Computed values

Calculations on PdNi2Ga (#123) (+0.8% isotropic strain within the (110) plane) with HSEsol yield a magnetic moment of 0.29 μB per atom. Calculations on ilmenite NiTiO3 with HSE06 (remark: not the ground state) yield a volume of 10.0 Å³ per atom. In the lab, NiTiO3 (R-3) shows a volume of 10.11 Å³/atom (diffraction).